Calculated properties

PtIn4Ga in No. 123 was studied in DFT (PBEsol), where its volume equals 22.8 Å³/atom. Within DFT (PBEsol), cubic K2SiF6 in Fm-3m is found to have a ΔH_f of -3.19 eV per atom. Experiment gives K2SiF6 (Fm-3m) a formation enthalpy of -2956 kJ/mol (298.15 K, National Bureau of Standards evaluated thermochemical data). GaAl3PSb3 in No. 160 was studied in r2SCAN meta-GGA, where its volume equals 27.1 Å³/atom. The (11-20) surface plane of Co3Al in No. 187 (film 6.4 angstroms in thickness) was studied in WC, where its theoretical E_g equals 0.00 eV. Within HSE06+D3(BJ), a sheet of NpO2F2 in No. 166 (1 ML) is found to have an electron affinity of 6.07 eV. Within WC, the (100) surface plane of VMo4 in No. 12 (film 18.9 angstroms in thickness) is found to have a density of electronic states g(E) within roughly 0.2 eV on either side of the Fermi level of 0.695 states/eV per atom. Within rVV10, Mg2Al2Se3Te2 in P-3m1 is found to have a theoretical largest gap near E_F of 1.604 eV and a theoretical energy gap between occupied and unoccupied states of 1.604 eV. Within Stillinger-Weber (force field), Hg4Se3S in No. 8 is found to have a Voigt–Reuss–Hill shear modulus of 20.00 GPa, a Young's modulus (Voigt–Reuss–Hill average) of 53.56 GPa, a maximum phonon frequency at Γ (simulation cell) of 331.4 cm⁻¹, a HgSe–HgS mixing energy (P63mc endmembers as reference) of 3.558 meV per atom, a ν_VRH of 0.339 and a polycrystalline longitudinal sound velocity of 3.176 km s⁻¹. A neutral missing P atom (site 1 of 3) in Ga4P3As in No. 17 (32-atom supercell, elemental reference states) was studied in PET-OMat-S (machine-learned potential), where its ΔE_f equals 3.06 eV. Within SCAN, a Pd-on-Bi substitution (site 2 of 2) in SrBi2O4 in No. 12 (1 of 8 replaced) is found to have a theoretical largest gap near E_F of 1.184 eV and a theoretical energy gap between occupied and unoccupied states of 0.582 eV. Within r2SCAN meta-GGA, a neutral Ni vacancy in RuNi2Cu in P-6m2 (36-atom cell) is found to have a mean outward relaxation of the nearest neighbours around the defect of -0.017 Å and a max. displacement of host atoms of 0.038 Å. Zr6Zn5In in No. 71 was studied in DFT (PBEsol), where its elastic Debye temperature θ_D equals 290.9 K.